RhCu₂Al [#216] / PBEsol / product of resistivity and electron mean free path, averaged over directions: 8.162 10⁻¹⁶ Ω m²
MoN₂ [#187] / r²SCAN / lattice parameter a: 2.906 angstrom / c-axis lattice parameter: 3.876 angstrom / crystallographic density D_x: 7.262 g cm⁻³ / nearest-neighbor distance averaged over all atoms: 1.624 angstrom / average bond length from Mo to its 6 closest atoms: 2.087 angstrom
Zr₄CB₃ [#10] / HSE06 / mean atomic volume: 14 Å^3/atom
Cs2PbZn2Te4 [C2/m] / r²SCAN (remark: doubtful) / harmonic average of the effective mass of holes over crystal directions: 0.923 m0
Ga7AlN5As3 [P3m1], -4.5% biaxial strain in the (0001) plane / SevenNet-0 (machine-learned potential) / softest optical mode frequency at q = 0 (negative if unstable): 38.97 cm⁻¹
FeC₂N₂S₂ [#12], +0.75% uniaxial strain along [100] / BEEF-vdW (remark: not the ground state) / mean atomic volume: 18 Å^3/atom [experiment: unstrained FeC2N2S2 (C2/m): volume = 16.92 Å³/atom (10 K, diffraction)]
Al₄HfTiO₁₀ [#38] / PBE0-1/3 / mean atomic volume: 10 Å^3/atom
MnSbO₂I [#11], on the lattice of CdSbO2I / AM05+U / maximum local spin moment: 4.616 Bohr magnetons
CsRbK₂CuAs₂ [#160] / MACE-MPA-0 (machine-learned potential) / isotropic shear modulus μ (Hill approximation): 6.19 GPa / aggregate Young's modulus Y (VRH): 16.37 GPa / c11: 32.69 GPa / c12: 12.59 GPa / c13: 7.76 GPa / c33: 21.40 GPa
pyrochlore Sc2Si2O7 [Fd-3m], -2% biaxial strain in the (111) plane / HSE06 / computed lowest direct bandgap: 5.746 eV
Ru6Ge2Si [P-6] / HSE06 / electronic DOS in a window of about ±0.2 eV centered on the Fermi energy: 0.287 states/eV per atom
SrHN [#107] / WC / ΔE_f: -1.0 eV atom⁻¹
SbInSe3 [P21/m] / PBEsol (remark: doubtful) / ⟨ε_∞⟩: 16.73 / polarization-averaged long-wavelength refractive index: 4.091
Lu₂Pd₂Ge [#71] / PBEsol / mean atomic volume: 19 Å^3/atom
CdZn6S7 [R3m] / r2SCAN+rVV10 (remark: doubtful: it includes the strain energy of another functional's geometry) / ΔE_f: -1.0 eV atom⁻¹
SnSi₅C₆ [#25] / HSE06 / computed lowest direct bandgap: 1.798 eV / harmonic average of the effective mass of holes over crystal directions: 0.565 m0
Al₆P₃As₂Sb [#156] / HSE06 / computed lowest direct bandgap: 1.139 eV / harmonic average of the effective mass of holes over crystal directions: 0.284 m0
MoRhCu₄ [#216] / PET-OMAD-S (machine-learned potential) / ΔE_f: 0.1 eV atom⁻¹
4H-SnS₂ [#186], +3.6% shear strain between [0001] and [1-100] / rVV10 / softest optical mode frequency at q = 0 (negative if unstable): 25.99 cm⁻¹
B₄P₃N [#44] / GFN1-xTB (tight binding) / computed lowest direct bandgap: 0.750 eV
Ti₄V₂CN₅ [#156] / mBEEF / computed band gap: 0.0 eV
MgLa2Y [P4mm] / r²SCAN / softest optical mode frequency at q = 0 (negative if unstable): 62.45 cm⁻¹
HgBe₃S₂Se₂ [#25] / MACE-MPA-0 (machine-learned potential) / mean atomic volume: 19 Å^3/atom
Ti₃InN₂ [#194] / r2SCAN+D3(BJ) / electronic DOS in a window of about ±0.4 eV centered on the Fermi energy: 0.501 states/eV per atom